Formula; Symmetry; System; Theory; Remark; Valence band maximum below the vacuum level [eV]; lab value
lithium aluminum disulfide (LiAlS₂); P3m1; (112̄0) surface plane, 5.6 Å thick film; PBEsol+D3; -; 6.18; -
MoSTe; Cm; 2D sheet, 1 layer thick; PBE+D3(BJ); doubtful; 4.87; -
gallium(II) selenide (GaSe); P6̄m2; 2D sheet, N = 4 layers; LDA; -; 5.40; GaSe (P-6m2): ionisation energy 5.4 eV (ultraviolet photoemission in ultrahigh vacuum)
SnGeO₄(100); P4̄2₁m; 6.9 Å thick film; PBE; -; 8.00; -
ZnS; P42/mnm; (001) surface, 3.8 Å film; PBE+D3(BJ); -; 6.46; ZnS (phase not stated): ionisation energy 7.5 eV (photothreshold)
wurtzite aluminium phosphide(112̄0); -; 9.7 Å thick film; LDA; -; 5.83; -
Al2PAs; P3m1; (11-20) surface, 7.9 Å film; HSE06@PBE; -; 6.08; -
thorium orthosilicate (ThSiO₄); I4₁/amd; (100) surface plane, 10.7 Å thick film; HSE06; -; 7.93; -
SnPtTe₄(100); C2/m; 5.5 Å thick film; PBEsol; -; 4.96; -
beta-silicon nitride(0001); -; 4.4 Å thick film; RPBE; -; 5.72; -
rubidium hexafluoronickelate(IV) (Rb₂NiF₆); Fm3̄m; (110) surface plane, 8.9 Å thick film; PBEsol; -; 7.71; -
ScVAs2Br2; Pm; sheet, 2 layers; LDA; doubtful; 5.20; -